rSCAN predicts that α-HAlO2 has a volume of 7.3 Å³ per atom. Experiment gives it a volume of 7.37 Å³/atom (diffraction).
DFT-PBEsol gives V6FePd (Pm-3) a volume of 12.7 Å³ per atom.
PBE0@PBE predicts that trigonal CdZnSSe (P3m1) has a calculated band gap of 2.17 eV. When Cd0.5Zn0.5S0.5Se0.5 (wurtzite, P63mc) is measured, the band gap is 2.45 eV (film, 300 K, optical transmission).
DFT-PBEsol predicts that strontiofluorite (SrF2) (remark: without LO-TO splitting) has a highest zone-center phonon frequency of 283 cm⁻¹. As measured, SrF2 (Fm-3m) has a highest zone-centre phonon of 383 cm⁻¹ (fluorite, 300 K).
DFT-r2SCAN gives AlGaO3 (R3c) (+1.2% biaxial strain in the (0001) plane) a static dielectric constant of 12.7.
DFT-PBEsol predicts that trigonal ordered Ge0.875Si0.125 (P3m1) has a lattice constant a of 3.988 Å, a lattice constant c of 13.09 Å, a density of 4.942 g/cm³ and a mean distance to the nearest neighbour of 2.434 Å.
DFT-PBE gives tetragonal NiFe (P4mm) (-1% biaxial strain in the (001) plane) a lattice constant a of 2.480 Å, a lattice constant c of 14.56 Å, a density of 8.495 g/cm³, a mean distance to the nearest neighbour of 2.480 Å, a shortest distance from Fe to its first shell of neighbours of 2.480 Å and a longest distance from Fe to its first shell of neighbours of 2.608 Å. Experimentally, unstrained NiFe (tetrataenite, P4/mmm) has a density of 8.28 g/cm³.
MACE-MPA-0 (machine-learned potential) predicts that orthorhombic Ge2SnSiO8 (Immm) (remark: without LO-TO splitting) has a highest zone-center phonon frequency of 823 cm⁻¹.